Calculated properties

WMoAs2Br2 (P3m1), +2% biaxial strain in the (0001) plane, other dimensions held by vdW-DF → hole mass (harmonic mean over directions) 4.849 m_e
InMnPt<sub>6</sub> (P4/mmm), under +5.4% shear between [110] and [001] by SCAN → density of states within about 0.2 eV of the Fermi level 0.686 states/eV per atom, spin polarisation near the Fermi level 17.19 %, largest spin moment on one atom 3.989 μB, energy relative to the unstrained cell 11.89 meV/atom, shear stress 4.824 GPa
Mo<sub>3</sub>Ti (Fm-3m), (111) in-plane biaxial strain of +1% by MACE-MPA-0 (machine-learned potential) → volume 15.9 Å³/atom
Cu<sub>2</sub>Hf<sub>3</sub>Si<sub>4</sub> (C2/m) by PBEsol → density of states within about 0.2 eV of the Fermi level 0.238 states/eV per atom
Co<sub>6</sub>Ge<sub>4</sub>Pt (P3m1), (0001) in-plane biaxial strain of +1.5% by PBEsol → net magnetic moment 0.33 μB/atom
Mg<sub>2</sub>O<sub>4</sub>Sn (Cmc2<sub>1</sub>) by vdW-DF3-opt2 → calculated band gap 2.66 eV
Sr4Sn3Si (Pmm2) by r2SCAN → formation energy -0.71 eV/atom
BaNiO3 (barium nickelate) (P63mc, hexagonal) by PBEsol → lattice constant a 5.607 Å, lattice constant c 4.790 Å, density 6.213 g/cm³, mean distance to the nearest neighbour 2.058 Å, shortest distance from Ni to its first shell of neighbours 1.869 Å, longest distance from Ni to its first shell of neighbours 1.872 Å; vs observed: a = 5.631, c = 4.808 Å (diffraction)
Li4SrCS (P-6m2) by r2SCAN → mean electron effective mass 0.30 m_e
Hf2TiPd4P4 (Pm), -2.25% uniaxial strain along [001] by r2SCAN → lattice constant a 6.406 Å, lattice constant b 3.779 Å, lattice constant c 7.257 Å, density 9.022 g/cm³, mean distance to the nearest neighbour 2.425 Å, shortest distance from Ti to its first shell of neighbours 2.435 Å
HfN<sub>2</sub>O<sub>8</sub>Pb (P-3) by WC → calculated band gap 3.77 eV
InScSe<sub>2</sub> (R3m) by SCAN (remark: doubtful: it includes the strain energy of another functional's geometry) → formation energy -1.32 eV/atom
B<sub>7</sub>NP<sub>6</sub> (I-4m2), (001)-plane biaxial strain: +3%, cell clamped out of plane by GFN1-xTB (tight binding) → mean electron effective mass 0.40 m_e
CdPbS<sub>2</sub> (P3m1), at 1 GPa by LDA → calculated smallest direct gap 1.709 eV
Hg<sub>2</sub>S<sub>7</sub>Zn<sub>5</sub> (I-4m2), (001) in-plane biaxial strain of -2% by HSE06 → strain normal to the (001) plane 2.425 %
CoIn<sub>2</sub> (Fm-3m), keeping the PdIn<sub>2</sub> lattice by LDA → density of states within about 0.2 eV of the Fermi level 0.897 states/eV per atom, mean Fermi velocity 4.668 10⁵ m/s, largest spin moment on one atom 0.000 μB